DFT results

trigonal ordered MnSe0.5Te0.5 (P3m1, trigonal) was studied in DFT (r2SCAN) (remark: not the ground state), where its net moment equals 2.50 μB per atom.

Within DFT-LDA, cubic Cr3Si (trichromium silicide) (Fm-3m, cubic) is found to have an elastic Debye temperature of 555.0 K. As measured, Cr3Si (Pm-3n) has a Debye temperature of 439 K (film, from parallel-resistor fit to resistivity curve, Bloch-Grüneisen resistivity fit).

Within r2SCAN+rVV10, monoclinic Fe5Co2Ni5 (C2/m, monoclinic) is found to have a net moment of 1.79 μB per atom.

monoclinic Mg2SnCdSe4 (C2/m, monoclinic) ((010) in-plane biaxial strain of -1.5%) was studied in DFT-LDA, where its computed band gap equals 0.26 eV.

Within DFT (PBEsol), InAl4P2As3 (I-4m2) (remark: without LO-TO splitting) is found to have a top optical phonon of 433 cm⁻¹.

hexagonal Sc2TiO (P6_3/mmc, hexagonal) ((0001) in-plane biaxial strain of +2%) was studied in WC, where its density of states within about 0.2 eV of the Fermi level equals 0.902 states/eV per atom.

Within rVV10, monoclinic C13H10N4O5 (C2, monoclinic) ((010) in-plane biaxial strain of +1.5%) (remark: doubtful) is found to have a mean electron mass of 3.92 electron masses.

Nb3Au2 (I4/mmm) (+1% biaxial strain in the (001) plane) was studied in DFT (r2SCAN), where its computed band gap equals 0.00 eV.

tetragonal La5Ag4Sn (P4/mmm, tetragonal) (in the unit cell of La5Ag4Al) was studied in AM05, where its density of states within about 0.2 eV of the Fermi level equals 1.108 states/eV per atom.

orthorhombic AgNCO (Cmcm, orthorhombic) (P = 6 GPa) was studied in N12-SX, where its computed band gap equals 2.47 eV. When AgNCO (Cmcm) at ambient pressure is measured, the optical gap is 4.0 eV (optical).

Within DFT (PBEsol), Ti4FeC2N3 (R3m) is found to have an energy of formation of -1.17 eV per atom.

Within PET-OMat-S (machine-learned potential), cubic NiLu2S4 (Fd-3m, cubic) (remark: not the ground state) is found to have a lowest optical phonon at the zone centre (negative if imaginary) of 44.15 cm⁻¹.